How well do first-principles methods describe Hg2V2O7 (Pnma)?

### Volume
| source | value | notes |
|---|---|---|
| DFT (r2SCAN) | 12.79 Å³/atom | calculated |
| experiment | 12.73 Å³/atom | diffraction |